Simulation summary

Sr$_{3}$MgGa$_{8}$(SeO$_{3}$)$_{16}$ (P1)
functional: HSE
calculated band-gap energy: 5.6 eV

NdCuAl (P$\bar{6}$2m)
functional: r²SCAN
remark: 4f levels left out
calculated band-gap energy: 0.0 eV

Sr$_{2}$CaWO$_{6}$ (I4/m)
functional: HSE
calculated band-gap energy: 4.5 eV
experiment: Sr2CaWO6 (double perovskite, P21/c): band gap 3.51 eV (powder, optical gap quoted from earlier work)

BaCa$_{2}$I$_{6}$ (P$\bar{3}$1m)
functional: HSE
calculated band-gap energy: 4.8 eV

BiSb$_{3}$Te$_{6}$ (R$\bar{3}$m)
functional: HSE
calculated band-gap energy: 0.6 eV
experiment: BiSb3Te6 (alloy, R-3m): band gap 0.17 eV (FTIR absorption edge)

BaAg2SiS4 (I222)
functional: an optimally tuned hybrid with spin-orbit coupling
calculated band-gap energy: 2.5 eV
experiment: BaAg2SiS4 (I-42m): band gap 2.32 eV (powder, diffuse reflectance)

chalcopyrite CuBSe$_{2}$
functional: HSE
calculated band-gap energy: 2.4 eV

Cs$_{2}$MnTe$_{2}$ (Ibam)
functional: HSE
calculated band-gap energy: 3.2 eV